Calculated properties

compound & symmetry & experiment & theory & average volume per atom [Å³ per atom] \\
\hline
Al1 Li6 Si2 & P-6m2 & - & r2SCAN & 15 \\
TiW2Re & Fm-3m & - & PBE & 16 \\
Ca1 O2 Sr1 & R-3m & - & r2SCAN & 15 \\
Ca2 Cu2 N3 Sr1 & I4/mmm & - & r2SCAN & 16 \\
Mg2 Mo2 O8 W1 & Cmc21 & - & r2SCAN & 11 \\
Cl1 K1 O3 & R3m & Cl1 K1 O3 (P21/m): volume 17.05 Å³/atom (diffraction) & HSE06 & 17 \\
Ba3 H2 Ni4 P4 & I4/mmm & - & r2SCAN & 19 \\
Cu2 Se1 Sr2 & R-3m & - & r2SCAN & 26 \\
C4 O4 Sr1 & P4/m & - & r2SCAN+rVV10 & 13 \\
Ag1 S2 & Pnnm & - & r2SCAN & 20 \\
Heusler LiIrGa2 & - & volume 13.53 Å³/atom (diffraction) & r2SCAN & 14 \\
Ba1 P1 Pd1 & P63/mmc & - & r2SCAN & 24 \\